compound & space group & system & theory & result & measured \\
\hline
NbTaCs2O6 & #25 & -2.4% biaxial strain in the (001) plane & r2SCAN meta-GGA & lattice parameter a 3.740 Å; b-axis length 7.483 Å; c 6.367 Å; crystal density 5.924 g/cm3; average nearest-neighbor distance 2.107 Å; minimum distance from Nb to its nearest neighbors 1.789 Å & - \\
Ru4GeSi3 & #146 & - & SevenNet-0 (machine-learned potential) & V/N 13.6 Å³ per atom & - \\
Pb3Sn3STe5 & Pmmm & - & DFT (PBE) & ΔH_f -0.34 eV atom⁻¹ & - \\
L12 NiFe3 & - & -3.6% biaxial strain in the (111) plane & DFT (PBEsol) & density of states within about 0.2 eV of the Fermi energy 1.509 states/eV per atom; DOS spin polarization near E_F 30.42 %; largest single-site spin moment (m_max) 1.543 Bohr magnetons; average in-plane stress (tensile positive) -19.79 GPa & - \\
epsilon-molybdic oxide & - & +0.8% uniaxial strain along [010] & rVV10 & V/N 12.9 Å³ per atom & unstrained MoO3 (Pnma): volume = 12.68 Å³/atom (293 K, diffraction) \\
ZnCdS2 & #115 & - & PBE+D4+SOC & hole effective mass m_h* harmonically averaged over directions 0.402 m0 & - \\
AuCu2Ag & #156 & +2.4% biaxial strain in the (10-10) plane & EAM (force field) & V/N 15.0 Å³ per atom & - \\
fluorite-type SiO2 & Fm-3m & - & BKS (force field) & total energy with respect to the P212121 structure 749.7 meV atom⁻¹ & - \\